AsBaNa (P-62m) was studied in r2SCAN meta-GGA, where its density ρ equals 4.30 g cm⁻³, its energy above the convex hull of competing phases equals -74 meV per atom and its energy of cohesion equals 3.07 eV per atom.

Within r2SCAN meta-GGA, AlAuTi (P-6m2) is found to have a highest magnetic moment on any atom of 0.52 μB, a saturation magnetic polarisation Js of 0.00 T, an absolute spin polarisation at the Fermi level of 0.0 % and an E(lowest non-FM order) − E(FM) of -15 meV per magnetic atom.

Within anisotropic Eliashberg theory in r²SCAN, Nb12Ge3Sb (Fm-3) is found to have an anisotropic Migdal–Eliashberg critical temperature Tc calculated with r²SCAN of 24.7 K.

CsO2Y (P6_3/mmc) was studied in HSE06 hybrid DFT, where its formation energy per atom equals -2.70 eV per atom.

Mg2PbPd9 (I4mm) was studied in r2SCAN meta-GGA, where its computed band-gap energy equals 0.00 eV.

Within optB86b-vdW, Au2Cl2O4Sr3 (I4/mmm) is found to have a formation energy per atom of -1.91 eV per atom.

Within r2SCAN meta-GGA, HfNZr (Cmmm) is found to have a net magnetization of 0.00 μB/atom.

Within HSE06 hybrid DFT, βII-trilithium vanadate is found to have a computed direct gap Eg^dir of 5.81 eV. In the lab, it shows an optical gap of 3.87 eV (single crystal, UV-visible transmission edge).

C3Ga2Ti5 (R-3m) was studied in r2SCAN meta-GGA, where its net magnetization equals 0.00 μB/atom.

CaNPt (Pmmm) was studied in r²SCAN+rVV10, where its atomic volume equals 16.6 Å³ per atom.

BIr2Lu2 (Immm) was studied in DFT (PBEsol), where its net magnetization equals 0.00 μB/atom.

Within r2SCAN meta-GGA, AsCdHSr (P3m1) is found to have a formation energy per atom of -0.74 eV per atom.